Computed values

ordered CuIn0.5Al0.5O2(10-10) [P-3m1], 5.3 Å film
functional: r2SCAN+D3(BJ)-ATM
EA: 4.07 eV

ZrNbF6 [Fm-3m], neutral Zr-on-Nb antisite, 32-atom cell, from the pure elements
functional: r2SCAN
defect formation energy: -3.08 eV

AgGaTe2 [I-42d]
functional: PBE
formation energy from the elements: -0.29 eV per atom
measured: formation enthalpy = -119.6 kJ/mol (298 K, EMF)

Co3NiO6Pd2(100) [C2/m], 21.4 Å film
functional: PBE
remark: doubtful
DOS near E_F (about ±0.2 eV): 0.320 states/eV per atom

CoFe2Ni(100) [I4/mmm], 5.5 Å film
functional: PBE
DOS near E_F (about ±0.2 eV): 1.261 states/eV per atom
spin polarization near the Fermi level: -77.05 %
maximum spin magnetic moment on a single atom: 2.932 μ_B

MgIr2Si [Fm-3m], (110) surface, 4.2 Å film
functional: r2SCAN
average distance from each atom to its closest neighbor: 2.526 Å
slab thickness d between the centres of the outermost atoms: 3.140 Å
minimum interatomic distance: 2.447 Å

ordered BiSbSe0.75S0.25Te2, freestanding sheet
functional: SevenNet-0+D3(BJ) (machine-learned potential)
formation energy from the elements: -0.16 eV per atom

CNTi2 [R-3m], neutral carbon-on-nitrogen antisite defect (C_N), 28-atom cell, from the pure elements
functional: revPBE
remark: doubtful: it includes the strain energy of another functional's geometry
defect formation energy: 1.89 eV

Al3As4B [P3m1], carbon substitutional on arsenic (C_As) (site 4 of 4), 1 in 16
functional: r2SCAN
substitutional energy: 1.38 eV

antifluorite Be2B [Fm-3m], (111) surface, 10.6 Å film
functional: PBE
WF: 4.52 eV

InGaSeTe [P3m1], sheet, 2 layers
functional: PBE+D3(BJ)
computed min. direct gap: 1.151 eV

AuNi2 [C2/m]
functional: PBE
lattice parameter a: 13.77 Å
b-axis length: 2.734 Å
cell parameter along the c axis: 4.515 Å
ρ: 12.94 g/cm3
average distance from each atom to its closest neighbor: 2.577 Å
lattice angle β of the conventional cell: 108.3 deg

ordered Ta0.5Nb0.5P(010) [Pc], 14.1 Å film
functional: PBEsol
specific surface energy: 2.63 J m-2

ordered Ga0.5Al1.5O3 [R3], neutral aluminum monovacancy (V_Al) (site 1 of 3), 40-atom cell, from the pure elements
functional: MACE-MPA-0 (machine-learned potential)
defect formation energy: 11.93 eV

AuPtSn8(010) [C222], 5.9 Å film
functional: PBE
specific surface energy: 0.26 J m-2

GeLaNbO8Si [I-4m2]
functional: PBE
remark: doubtful: it includes the strain energy of another functional's geometry
mixing energy relative to LaSi2NbO8 and LaGe2NbO8 in the I-4m2 structure: -8.745 meV/atom

ZrCuSiAs [P4/nmm], (100) surface, 3.6 Å film
functional: SevenNet-l3i5 (machine-learned potential)
specific surface energy: 1.26 J m-2

ordered InSe0.5S0.5 [P-3m1], freestanding sheet, 1 layer
functional: r2SCAN+D3(BJ)
remark: doubtful
EA: 4.26 eV

Nb3SSe5 [Cm]
functional: PBE+D3(BJ)
average volume per atom: 20.6 Å3/atom

CoAl7 [P-6m2], Ni substituting for Co, 1 in 4
functional: PBEsol
DOS near E_F (about ±0.4 eV): 0.480 states/eV per atom
total spin magnetic moment of the cell: 0.000 μ_B
maximum spin magnetic moment on a single atom: 0.000 μ_B

ordered In0.2Al0.8P0.4As0.6 [R3m]
functional: PET-MAD-S 1.6 (machine-learned potential)
elastic constant C44: 33.86 GPa

KSbSe2(001) [P2/c], 12.5 Å film
functional: PBE
specific surface energy: 0.12 J m-2

rock-salt CaSe [Fm-3m]
functional: SevenNet-0 (machine-learned potential)
K_0: 45 GPa
measured: bulk modulus = 51 GPa (equation of state)

B3Ba3F3Mg2O9Zn [R3]
functional: SevenNet-l3i5 (machine-learned potential)
polycrystalline transverse sound velocity: 2.664 km/s
θ_D from the mean sound velocity: 368.2 K